Calculated properties

* TiN [P63/mmc], on the lattice of MoN: DFT (PBEsol) calculated band gap 0.00 eV; vs experiment: unstrained TiN (rock-salt (B1), Fm-3m): band gap = 0 eV (a metal, no gap)
* AlGa$_5$P$_2$As$_4$ [R3, rhombohedral]: DFT (PBE) calculated band gap 0.68 eV
* Ti4S2Se3Te3 [P3m1]: rVV10 bulk modulus 37 GPa
* wurtzite GaP: GW (G₀W₀@PBE) calculated band gap 2.15 eV; vs experiment: GaP (P63mc): band gap = 2.19 eV (nanostructure, film, 10 K, photoluminescence excitation)
* thortveitite-type Mn$_2$P$_2$O$_7$ [C2/m, monoclinic], -1% biaxial strain in the (100) plane: AM05 volume 11.2 Å³/atom; vs experiment: unstrained Mn2P2O7 (C2/m): volume = 11.45 Å³/atom (diffraction)
* Bi$_2$MnP$_2$I$_2$ [R$\bar{3}$m, rhombohedral], -1% biaxial strain in the (0001) plane: rev-vdW-DF2 net moment 0.70 μB/atom
* Cs2Ge2Cl3Br3 [Cm]: DFT-LDA (remark: doubtful: the gap is so narrow that the bands may be inverted) mean electron mass 0.08 m_e
* cubic perovskite AlYO$_3$: DFT (PBE) hole mass (harmonic mean over directions) 0.748 m_e
* alpha-CaF$_2$, +2% biaxial strain in the (001) plane, other dimensions held: WC lowest optical phonon at the zone centre (negative if imaginary) 239.3 cm⁻¹
* SnTl$_2$Cl$_6$ [Fm$\bar{3}$m, cubic], at 1 GPa: DFT (PBEsol) calculated smallest direct gap 2.192 eV
* GaCuSe$_2$ [P3m1, trigonal]: DFT (PBE) energy of formation -0.40 eV/atom; vs experiment: GaCuSe2 (I-42d): formation enthalpy = -316.6 kJ/mol
* MnGeO$_3$ ilmenite: SCAN calculated smallest direct gap 1.730 eV
* ordered Ta$_{0.75}$Nb$_{0.25}$S$_2$, two-dimensional structure, +1% biaxial strain in its plane: DFT (PBEsol) work function 6.04 eV
* ordered Hf$_{0.25}$Ti$_{0.75}$O$_2$ [Cm, monoclinic], +2.4% biaxial strain in the (001) plane: GFN1-xTB (tight binding) mean electron mass 2.48 m_e
* MoWS$_3$Se [P3m1, trigonal], -1.5% biaxial strain in the (0001) plane: GFN1-xTB (tight binding) (remark: doubtful: it relaxed to a cell whose proportions differ from the given one's by over 8%) calculated band gap 0.97 eV
* TaBiBa$_2$O$_6$ [Pmm2, orthorhombic], +3% uniaxial strain along [001]: AM05 (remark: doubtful) mean electron mass 1.07 m_e
* ordered Ba<sub>0.5</sub>Ca<sub>0.5</sub>RuO<sub>3</sub> [#44], using the BaSrRu<sub>2</sub>O<sub>6</sub> cell parameters: hybrid DFT (HSE06) largest spin moment on one atom 1.111 μB
* Ba$_3$P$_6$N$_8$O$_6$ [P$\bar{3}$, trigonal]: DFT (PBEsol) lattice constant a 7.409 Å, lattice constant c 6.318 Å, density 4.456 g/cm³, mean distance to the nearest neighbour 1.732 Å, shortest distance from P to its first shell of neighbours 1.537 Å, longest distance from P to its first shell of neighbours 1.730 Å; vs experiment: a = 7.402, c = 6.314 Å (297 K, diffraction)
* GaIn$_2$Sb$_3$ [P3m1, trigonal], +3% biaxial strain in the (0001) plane: DFT (PBE) (remark: doubtful) density of states within about 0.2 eV of the Fermi level 0.045 states/eV per atom
* KScRu2O6 [Amm2]: DFT (r2SCAN) net moment 0.40 μB/atom
* Zn$_2$Ti$_3$TaSi$_2$ [Cmcm, orthorhombic]: DFT (PBE) (remark: doubtful: it includes the strain energy of another functional's geometry) energy of formation -0.35 eV/atom
* Na2SiO3 [Cmc21]: TPSS calculated band gap 4.42 eV
* GaAs [P6$_3$/mmc, hexagonal]: DFT (PBEsol) energy of formation -0.02 eV/atom; vs experiment: GaAs (F-43m): formation enthalpy = -17 kcal/mol (298 K)
* ordered Zr$_{0.5}$Hf$_{0.5}$O$_2$ [P$\bar{4}$m2, tetragonal]: DFT (PBE) lowest optical phonon at the zone centre (negative if imaginary) 54.31 cm⁻¹, mean electronic relative permittivity 5.256